NaYTe4O10 (space group P42/nbc), on the r2SCAN structure by HISS => calculated smallest direct gap 5.18 eV
alpha-manganous sulfate by r²SCAN0 => volume per atom 12.0 Å³/atom [observed: volume = 12.09 Å³/atom (diffraction)]
gamma-titanium monoaluminide (space group P4/mmm) by DFT (r2SCAN) => effective isotropic Poisson ratio 0.227, elastic modulus C11 206 GPa, elastic modulus C12 62.4 GPa, elastic modulus C13 80.6 GPa, elastic modulus C33 169 GPa, elastic modulus C66 49.3 GPa [observed: TiAl (γ, P4/mmm): Poisson's ratio = 0.238]
celestine (strontium sulphate), r2SCAN-optimized structure by r²SCAN with independent particles and G0W0's gap, at 589 nm => real part of the refractive index 1.61, birefringence Δn 0.0181 [observed: refractive index = 1.622 (celestine), size of the birefringence = 0.009 (celestite, single crystal, at 589 nm)]
NbRh3 (space group Pm-3m) by revPBE => orientation-averaged shear modulus G 144 GPa, polycrystalline Young's modulus E 360 GPa, effective isotropic Poisson ratio 0.252, elastic modulus C11 385 GPa, elastic modulus C12 170 GPa, elastic modulus C13 170 GPa
TmNi2B2C (thulium nickel borocarbide) (space group I4/mmm) by rev-vdW-DF2 => volume per atom 10.6 Å³/atom
transjordanite (dinickel phosphide) by OFR2 => site-resolved spin magnetic moment of Ni 0.00 μ_B
LaAl (space group Cmcm) by MACE-MPA-0 (a learned potential that was trained on PBE), at its own relaxed structure and not DFT's => formation enthalpy -0.42 eV per atom
tetragonal TlSe (space group I4/mcm) by r²SCAN0 => formation enthalpy -0.43 eV per atom [observed: formation enthalpy = -61.3 kJ/mol (298 K)]
In6S7 (hexaindium heptasulfide) (space group P21/m), r2SCAN-optimized structure by G₀W₀@r²SCAN, plus r²SCAN's shift by spin-orbit coupling => calculated smallest direct gap 1.07 eV [observed: band gap = 0.93 eV (optical band-edge spectroscopy)]
BeBr2 (space group Ibam) by vdW-DF3-opt2 => formation enthalpy -1.02 eV per atom [observed: formation enthalpy = -353.5 kJ/mol, or -1.221 eV/atom (298.15 K)]
Fe2MnSi (space group Fm-3m) by RPBE => cell parameter a 5.633 angstrom [observed: a = 5.59 Å (diffraction)]
orthorhombic Ruddlesden–Popper La-4310 (space group Cmce) by vdW-DF2 => magnetization M 0.09 μB/atom
Ba2YTaO6 (barium yttrium tantalate) (space group Fm-3m) by PBE+D3 => cell parameter a 8.460 angstrom [observed: a = 8.42 Å (laboratory powder X-ray diffraction)]
PtSe2 (platinum(IV) selenide) (space group P-3m1) by r²SCAN, corrected for spin-orbit coupling => formation enthalpy -0.45 eV per atom
BaMn2Sb2 (space group I4/mmm) by DFT (r2SCAN) => formation enthalpy -0.75 eV per atom
Tl2Hg3S4 (space group C2/c) by revPBE (remark: it relaxed far from the starting structure) => calculated Eg 2.09 eV [observed: optical gap = 2.05 eV (at an unstated temperature)]
MnP-type nickel monosilicide by revPBE+D3 => volume per atom 11.6 Å³/atom [observed: volume = 12.15 Å³/atom (diffraction)]
hP12-tungsten diboride by r²SCAN0 => cell parameter a 3.004 angstrom, c-axis length 13.818 angstrom [observed: a = 2.985, c = 13.878 Å (W2B5 type, arc-melted, X-ray powder diffraction)]
Cu (copper) (space group Fm-3m) by vdW-DF3-opt2 => cell parameter a 3.602 angstrom [observed: a = 3.62 Å (fcc)]
L21 Pd2ZrAl by BEEF-vdW => cell parameter a 6.488 angstrom [observed: a = 6.39 Å (L2_1, polycrystal, powder XRD Rietveld)]
CTGS (calcium tantalum gallium silicate) by HSEsol => cell parameter a 8.046 angstrom, c-axis length 4.945 angstrom [observed: a = 8.107, c = 4.982 Å (single crystal, single-crystal X-ray diffraction)]
Li2PbGeS4 (space group I-42m) by DFT (r2SCAN) => cell parameter a 6.523 angstrom, c-axis length 7.871 angstrom [observed: a = 6.522, c = 7.76 Å]
triclinic ruthenium tetraphosphide by optB86b-vdW => formation enthalpy -0.47 eV per atom